DFT results

## bismuth zirconium telluride (Bi$_{6}$ZrTe$_{5}$) (P$\bar{3}$m1)
r2SCAN+rVV10 results
magnetization M: 0.00 Bohr magnetons per atom

## RuTa2CsTe3 (P21/m, No. 11)
DFT-r2SCAN results
plasma frequency along the a axis: 0.23 eV
intraband plasma frequency for b-axis polarisation: 2.46 eV
plasma frequency along the c axis: 0.26 eV
ratio of the largest to the intermediate plasma frequency (r2SCAN): 7.9

## SnGeTeS (R3m)
r2SCAN+rVV10 results
crystallographic density D$_{x}$: 5.55 g/cm^3
formation energy ΔE$_{cp}$ relative to the most competing phases: 76 meV atom⁻¹
cohesive energy per atom: 3.50 eV atom⁻¹

## cubic GeTe (Fm$\bar{3}$m)
r2SCANh results
mean atomic volume: 26.5 Å3/atom
experiment: volume = 26.81 Å³/atom (diffraction)

## RbK3Si8 (P6/mmm)
DFT-r2SCAN results
width of the transparency window above the lowest plasmon: 0.63 eV
width of the energy window where the principal components of Re ε differ in sign: 1.06 eV
CIELAB chroma: 23
L* value: 42
redness (a*): 3
CIELAB b*: -22

## sodium tantalum niobium oxide (Na$_{2}$TaNbO$_{4}$) (Pmma)
DFT-r2SCAN results
crystallographic density D$_{x}$: 7.33 g/cm^3
formation energy ΔE$_{cp}$ relative to the most competing phases: 5 meV atom⁻¹
cohesive energy per atom: 5.95 eV atom⁻¹

## Sr2CdBi2 (Cmc21)
DFT-HSE06 results
remark: without spin-orbit coupling
calculated energy band gap: 0.46 eV

## hafnium zirconium chloride (HfZrCl$_{8}$) (Cc)
r2SCAN+rVV10 results
crystallographic density D$_{x}$: 3.50 g/cm^3
formation energy ΔE$_{cp}$ relative to the most competing phases: 42 meV atom⁻¹
cohesive energy per atom: 4.44 eV atom⁻¹

## CaScB$_{3}$O$_{7}$ (Cmm2)
DFT-r2SCAN results
calculated minimum direct band gap: 4.99 eV

## silver scandium telluride (AgScTe$_{2}$) (R$\bar{3}$m)
r2SCAN+rVV10 results
mean atomic volume: 26.4 Å3/atom

## IrSbTe (P2$_{1}$3), temperature: 300, grain: 50
DFT-HSE06 results
lattice thermal cond. κ$_{latt}$ ∥ c (T = 300 K, HSE06, Boltzmann eq.): 22.46 W m-1 K-1
bulk-normalised phonon thermal conductivity κ$_{ph}$/κ$_{ph}$,bulk at grain size d = 50 nm and T = 300 K (HSE06): 34 %

## Ni3MoO6 (R3)
r2SCAN+U results
calculated energy band gap: 1.96 eV

## Ta$_{4}$SiAs$_{3}$(103) slab (Pmm2)
r2SCAN+rVV10 results
surface formation energy: 2.27 J/m^2

## CsCuO (Cmcm)
r2SCAN+U results
rigidity modulus: 7.5 GPa
modulus of elasticity in tension: 20.3 GPa

## InWO4 (Pmn21)
DFT-r2SCAN results
remark: with spin-orbit coupling
formation energy ΔE$_{cp}$ relative to the most competing phases: 51 meV atom⁻¹

## Ag$_{2}$SiO$_{3}$ (P2$_{1}$/c)
DFT-HSE06 results
calculated energy band gap: 1.83 eV

## scandium hafnium zirconium nitride (ScHfZrN$_{3}$) (Imm2)
DFT-r2SCAN results
mean atomic volume: 11.7 Å3/atom

## Zr$_{3}$BN (Cmcm)
DFT-r2SCAN results
magnetization M: 0.00 Bohr magnetons per atom

## Hf$_{4}$SeS$_{3}$ (P$\bar{6}$m2)
DFT-r2SCAN results
heat of formation: -1.59 eV atom⁻¹

## Ti$_{4}$In$_{2}$B$_{2}$C (R$\bar{3}$m)
DFT-r2SCAN results
mean atomic volume: 13.8 Å3/atom

## titanium niobium nitride (TiNb$_{3}$N$_{4}$) (Pm$\bar{3}$m)
DFT-r2SCAN results
crystallographic density D$_{x}$: 7.60 g/cm^3
formation energy ΔE$_{cp}$ relative to the most competing phases: 174 meV atom⁻¹
N(E$_{F}$): 0.46 per eV per atom

## barium mercury titanium oxide (BaHg$_{3}$Ti$_{4}$O$_{12}$) (Im$\bar{3}$)
DFT-r2SCAN results
mean atomic volume: 11.7 Å3/atom

## thorium copper phosphide (ThCu$_{2}$P$_{2}$) (P$\bar{3}$m1), (0001) slab
DFT-r2SCAN results
ionisation energy: 4.52 eV

## intermetallic Ra$_{4}$Hg$_{2}$SnBi (P4/mmm)
anisotropic Eliashberg theory in r2SCAN results
superconducting transition temperature from anisotropic Eliashberg theory with the r2SCAN functional: 0.3 K